Computed values

* InB3N2P2 (space group Pmm2): LDA volume 13.9 A^3/atom
* CoNi2Si6 (space group Immm): LDA maximum first-shell bond length around cobalt 2.293 Å
* InTe (space group P6_3/mmc): LDA bulk modulus K 28 GPa; vs experiment: InTe (I4/mcm): bulk modulus = 28.7 GPa (high-pressure diffraction)
* 2H-SiC (space group P6_3mc), uniaxial [11-20] strain of -2.25%: PBEsol average lateral strain 0.323 %